Simulation summary

| Formula | Symmetry | System | Method | Result | experiment |
|---|---|---|---|---|---|
| InMgAgSe3 (130) | C2221 | - | r2SCAN+rVV10 | surface energy σ 0.52 J/m2 | - |
| Ga2Y5Sb2 | Cmce | - | r²SCAN | net spin moment 0.11 μB per atom | - |
| FeB-type HfB | Pnma | - | r2SCAN+rVV10 | theoretical density 12.26 g/cc; energy relative to competing phases 11 meV/atom; E_coh per atom 7.30 eV/atom; D(E_F) 0.37 per eV per atom | density = 12.19 g/cm³ (orthorhombic) |
| GaY3O6 | Cmc21 | - | HSE06 | computed minimum direct energy gap 5.60 eV; theoretical density 5.44 g/cc; energy relative to competing phases 6 meV/atom | band gap = 5.49 eV (powder, UV-visible absorption) |
| Ru2ScSb (111) | Fm-3m | - | r2SCAN+rVV10 | workfunction 3.10 eV | - |
| YBaLiO3 | Cmcm | - | G0W0 from r2SCAN | computed E_g (G0W0) 5.27 eV | - |
| Sc3Ni2Si3 | Cmcm | - | r²SCAN | G-modulus 82 GPa; modulus of elasticity 203 GPa | - |
| NaZn2O(BO3) | P21/c | - | r²SCAN | bulk modulus 82 GPa | - |
| Mo2Nb3Ta2 (21-37) | R-3m | - | r²SCAN | workfunction 3.80 eV | - |
| V2Co2BaO8 | I41/acd | - | r2SCAN+U | G-modulus 47 GPa; modulus of elasticity 122 GPa | - |
| PtLaGe | I41md | - | PBEsol | formation energy -1.09 eV/atom | - |
| AlReGe | I4mm | - | HSE06 | computed minimum direct energy gap 1.12 eV | - |
| BiZnNi (110) | F-43m | spin polarisation off | r²SCAN | surface energy σ 0.80 J/m2 | - |
| half-Heusler BiNiSc | - | - | r²SCAN | formation energy -0.70 eV/atom | - |
| Sc4TeS2 | Cmcm | - | r²SCAN | volume 20.4 Å^3/atom | - |
| Zr2V2FeCo | P21/m | - | r²SCAN | G-modulus 49 GPa; modulus of elasticity 131 GPa | - |